DFT results

According to PBE, moissanite-6H (SiC) (remark: doubtful: it includes the strain energy of another functional's geometry) has a formation energy per atom of -0.27 eV atom⁻¹. In experiments on it, the formation enthalpy is -0.338 eV/atom (6H, 298 K).
At the GW (G0W0 from PBE) level, Ta2O5 (Cmmm) shows a theoretical lowest direct band-gap energy E_dir of 4.041 eV. As measured, Ta2O5 (Amm2) has a band gap of 4.0 eV (powder, diffuse reflectance).
At the PBE level, Ti2BiKO6 (Fm-3m) (remark: doubtful) shows a hole effective mass (harmonic mean over directions) of 1.525 m_0.
According to PBEsol, Chevrel phase InMo6S8 (-2.25% biaxial strain in the (0001) plane) has an E_strain of 4.281 meV atom⁻¹ and a direction-averaged in-plane stress σip (positive for tension) of -1.725 GPa.
At the PBE level, Sn2Fe (P4/mmm) (remark: without LO-TO splitting) shows a maximum zone-center phonon frequency (no LO-TO splitting) of 180 cm-1.
At the PBEsol level, wurtzite AlN (P63mc) (+2% uniaxial strain along [11-20]) shows an average volume per atom of 10.6 Å^3/atom. Experiment gives unstrained AlN (P63mc) a volume of 10.43 Å³/atom (diffraction).
According to PBE+D3, CuAu-type GaInAs2 has a formation energy per atom of -0.29 eV atom⁻¹.
According to PBE, NbTa5C6 (Pmmm) has a lattice parameter a of 3.163 Å, a length of lattice vector b of 4.483 Å, a lattice parameter c of 9.509 Å, a density of 13.18 g/cm³, a mean distance to the closest neighbouring atom of 2.234 Å and a minimum first-shell coordination distance d_min of C of 2.229 Å.
According to PBE+D2, CdCl2-type MnCl2 (remark: not the ground state) has an average volume per atom of 22.7 Å^3/atom.
At the PET-OMat-S (machine-learned potential) level, BiNaTe2 (P3m1) shows an elastic stiffness coefficient c44 of 6.23 GPa and a VRH Poisson's ratio of 0.395.
At the HSE06@PBE level, Al2PAs (P3m1) (-3% biaxial strain in the (11-20) plane) shows a theoretical lowest direct band-gap energy E_dir of 2.303 eV.
At the PBE+D3(BJ) level, HgPbSeTe (P3m1) shows an electron effective mass of 0.10 m_0.